Simulation summary

Ca10(PO4)6Se [P-3]
functional: r2SCAN
remark: without LO-TO splitting
maximum zone-center phonon frequency (no LO-TO splitting): 1128 1/cm

CaZnGe2N4 [I-4]
functional: r2SCAN
remark: without LO-TO splitting
maximum zone-center phonon frequency (no LO-TO splitting): 775 1/cm

Cs1 F6 Re1 [R-3]
functional: r2SCAN
remark: without LO-TO splitting
maximum zone-center phonon frequency (no LO-TO splitting): 682 1/cm

Cd1 Ga1 N1 O1 [Pca2_1]
functional: r2SCAN
remark: without LO-TO splitting
maximum zone-center phonon frequency (no LO-TO splitting): 700 1/cm

O4 Pb1 Zr1 [I4_1/a]
functional: r2SCAN
remark: without LO-TO splitting
maximum zone-center phonon frequency (no LO-TO splitting): 659 1/cm

O11 Se2 V2 [C2/c]
functional: r2SCAN
remark: without LO-TO splitting
maximum zone-center phonon frequency (no LO-TO splitting): 1096 1/cm

Bi2 O10 Se3 [C2/c]
functional: r2SCAN
remark: without LO-TO splitting
maximum zone-center phonon frequency (no LO-TO splitting): 879 1/cm

Ge3 S2 Se1 [P2_1/m]
functional: r2SCAN+rVV10
remark: without LO-TO splitting
maximum zone-center phonon frequency (no LO-TO splitting): 308 1/cm

As1 Cl2 Hg2 [C2/m]
functional: r2SCAN+rVV10
remark: without LO-TO splitting
maximum zone-center phonon frequency (no LO-TO splitting): 310 1/cm

Tb3Mn3Ga2Si [P-62m]
functional: r2SCAN
remark: without LO-TO splitting
maximum zone-center phonon frequency (no LO-TO splitting): 286 1/cm

Ag1 Al1 La2 S5 [Cmc2_1]
functional: r2SCAN
remark: without LO-TO splitting
maximum zone-center phonon frequency (no LO-TO splitting): 472 1/cm

U3O8 [Cmcm]
functional: r2SCAN+U
remark: without LO-TO splitting
maximum zone-center phonon frequency (no LO-TO splitting): 814 1/cm

AgGeTeO6 [C2/c]
functional: r2SCAN
remark: without LO-TO splitting
maximum zone-center phonon frequency (no LO-TO splitting): 714 1/cm

Br1 Na1 O3 [P2_13]
functional: r2SCAN
remark: without LO-TO splitting
maximum zone-center phonon frequency (no LO-TO splitting): 825 1/cm

Ag1 O12 Ru3 [R3c]
functional: r2SCAN
remark: has imaginary modes; without LO-TO splitting
maximum zone-center phonon frequency (no LO-TO splitting): 971 1/cm

Ag3 F24 Sb4 [I-43d]
functional: r2SCAN
remark: has imaginary modes; without LO-TO splitting
maximum zone-center phonon frequency (no LO-TO splitting): 654 1/cm

RbVF4·2H2O [C2/c]
functional: r2SCAN+U
remark: without LO-TO splitting
maximum zone-center phonon frequency (no LO-TO splitting): 3322 1/cm

BaPt(AsO4)2 [C2/m]
functional: r2SCAN
remark: without LO-TO splitting
maximum zone-center phonon frequency (no LO-TO splitting): 913 1/cm

Cl6 Na1 Rb1 Th1 [P-31c]
functional: r2SCAN+rVV10
remark: has imaginary modes; without LO-TO splitting
maximum zone-center phonon frequency (no LO-TO splitting): 295 1/cm

BaSrMgP2 [Cmc21]
functional: r2SCAN+rVV10
remark: without LO-TO splitting
maximum zone-center phonon frequency (no LO-TO splitting): 312 1/cm

rock-salt CaS
functional: r2SCAN
remark: without LO-TO splitting
maximum zone-center phonon frequency (no LO-TO splitting): 229 1/cm
lab value: highest zone-centre phonon 232 cm⁻¹ (infrared spectroscopy)

La1 Pd2 Sb2 [P4/nmm]
functional: r2SCAN
remark: has imaginary modes; without LO-TO splitting
maximum zone-center phonon frequency (no LO-TO splitting): 201 1/cm

Ni1 O6 Rh1 Te1 [P4_2nm]
functional: r2SCAN+U
remark: without LO-TO splitting
maximum zone-center phonon frequency (no LO-TO splitting): 735 1/cm

K2 Mn1 S2 [Ibam]
functional: r2SCAN+rVV10
remark: without LO-TO splitting
maximum zone-center phonon frequency (no LO-TO splitting): 313 1/cm